Q: What does r²SCAN+D3(BJ)-ATM give for LaY2O4I (space group P4/mmm)?
A: The theoretical energy band gap is 2.42 eV.

Q: What does PBEsol give for SnPbSe2 (space group #123)?
A: The lowest zone-centre optic mode frequency (negative when imaginary) is -28.87 cm-1.

Q: What does HSE06 give for ZnNiPtHf (space group #216) (ε_biax = +2% in the (111) plane, all other strains zero)?
A: The DOS within ~0.2 eV of E_F is 0.459 states/eV per atom, the average v_F is 6.488 10⁵ m/s, the strain energy per atom is 14.35 meV/atom and the direction-averaged in-plane stress σ_ip (positive for tension) is 7.070 GPa.

Q: What does r2SCAN give for half-Heusler ZnLiP?
A: The mean atomic volume is 15.5 Å3/atom.
Experiment gives it a volume of 16.08 Å³/atom (diffraction).

Q: What does LDA give for SrBrI (space group #129)?
A: The theoretical energy band gap is 3.46 eV.
When SrBrI (Pnma) is measured, the optical gap is 5.7 eV (78 K).

Q: What does HSE06 give for CaZn4S5 (space group I-4m2)?
A: The theoretical E_g^dir is 3.214 eV.

Q: What does r2SCAN give for ZnPd2V (space group #123) (lattice fixed to that of VNi2Zn)?
A: The lowest zone-centre optic mode frequency (negative when imaginary) is 147.4 cm-1.

Q: What does PBEsol give for In2ZnAg (space group #38)?
A: The mean atomic volume is 20.3 Å3/atom.

Q: What does LDA give for InGaBi2 (space group P3m1)?
A: The enthalpy of formation is 0.08 eV atom⁻¹.

Task: estimate the rev-vdW-DF2 result for Ca3Sr3SiS8 (space group #166).
Answer: hole conductivity effective mass (directional harmonic mean) 0.570 m_e

Task: estimate the optB88-vdW result for GaRuTi (space group #74) (lattice fixed to that of ScRuGa).
Answer: DOS within ~0.2 eV of E_F 1.194 states/eV per atom

Task: estimate the GW (G0W0@r²SCAN) result for Ti3N4 (space group I-43d) (on the lattice of Zr3N4).
Answer: theoretical energy band gap 1.04 eV
In experiments on unstrained Ti3N4 (phase not stated), the optical gap is 0.93 eV.

Task: estimate the LDA result for NiSi (space group P63/mmc) (remark: doubtful: it includes the strain energy of another functional's geometry).
Answer: enthalpy of formation -0.04 eV atom⁻¹
As measured, NiSi (Pnma) has a formation enthalpy of -89.6 kJ/mol, or -0.464 eV/atom (298 K).

Q: What does HSE06 give for Ti2Hf2CN3 (space group #99)?
A: The DOS within ~0.2 eV of E_F is 0.247 states/eV per atom.

Task: estimate the PBEsol result for LaCsSSe (space group #160).
Answer: bulk modulus B_0 37 GPa

Q: What does LAK give for NbZr2TiN2 (space group Amm2)?
A: The DOS within ~0.2 eV of E_F is 0.419 states/eV per atom.

Task: estimate the PET-OMAD-S (machine-learned potential) result for SrP4 (space group #14).
Answer: mean atomic volume 24.5 Å3/atom

Q: What does PBEsol give for GaAl2RuMn2 (space group #107)?
A: The DOS within ~0.4 eV of E_F is 0.769 states/eV per atom, the DOS spin polarization near E_F is -54.60 %, the frequency of the highest optical mode at Γ in the computed cell is 351.8 cm-1 and the largest atomic spin magnetic moment is 2.131 Bohr magnetons.

Q: What does r²SCAN+rVV10 give for AuAg3Ca2 (space group #166)?
A: The DOS within ~0.2 eV of E_F is 0.565 states/eV per atom.

Q: What does r2SCAN give for MgCu2SiSe2Te2 (space group #42)?
A: The theoretical energy band gap is 0.91 eV.

Task: estimate the PBEsol result for Ag (-1.5% isotropic strain within the (111) plane).
Answer: phonon-induced electrical resistivity parallel to the basal plane at 300 K 1.507 μΩ cm, phonon-induced electrical resistivity in the c direction at 300 K 1.585 μΩ cm, EPC constant λ 0.117 and mean free path l_e of conduction electrons at 300 K 55.89 nm
In experiments on unstrained Ag (Fm-3m), the resistivity is 1.61 μΩ cm (bulk) and the electron–phonon coupling constant is 0.13 (recommended thermodynamic lambda). In experiments on unstrained Ag (fcc, Fm-3m), the resistivity is 1.6 μΩ cm (293 K).

Task: estimate the rVV10 result for BiSbS2F2 (space group #31).
Answer: mean atomic volume 19.4 Å3/atom

Task: estimate the PBEsol result for LiYPtPb (space group F-43m).
Answer: lowest zone-centre optic mode frequency (negative when imaginary) 105.0 cm-1

Q: What does SOGGA give for Hg2GeSiAs4 (space group I-4)?
A: The stiffness matrix element C44 is 40.50 GPa, the Poisson's ratio (Voigt–Reuss–Hill average) is 0.302, the longitudinal wave velocity of the polycrystalline aggregate is 3.957 km/s, the isotropic aggregate V_S is 2.106 km/s and the elastic Debye temperature θ_D is 242.1 K.

Task: estimate the r2SCAN result for AlIn2NSb2 (space group #156) (under 4 GPa).
Answer: ΔV/V_0 -6.050 %

Task: estimate the AM05 result for ordered Hf0.5Zr0.5Mn2 (space group #216) (under uniaxial strain of -0.5% in the [110] direction).
Answer: DOS within ~0.2 eV of E_F 1.095 states/eV per atom, DOS spin polarization near E_F 36.52 % and largest atomic spin magnetic moment 0.812 Bohr magnetons

Q: What does r2SCAN give for ordered Zn0.5Cd0.5At2 (space group #17) (under +1.8% shear between [010] and [001])?
A: The strain energy per atom is 0.402 meV/atom and the shear stress is 0.160 GPa.

Q: What does MACE-MPA-0 (machine-learned potential) give for HfSc3 (space group #71)?
A: The frequency of the highest optical mode at Γ in the computed cell is 201.2 cm-1.

Task: estimate the r2SCAN result for AlGa2BN4 (space group #111) (+1.5% isotropic strain within the (001) plane).
Answer: strain along the (001) plane normal -1.465 %

Q: What does r²SCAN+SOC give for Al3Zn (space group #65)?
A: The DOS within ~0.2 eV of E_F is 0.307 states/eV per atom and the average v_F is 12.65 10⁵ m/s.

Q: What does HSE06 give for ordered Hf0.5Zr0.5O2 (space group #11)?
A: The theoretical E_g^dir is 6.128 eV.

Q: What does HISS give for BiIn6Ca3Sb2 (space group #12)?
A: The DOS within ~0.4 eV of E_F is 0.326 states/eV per atom.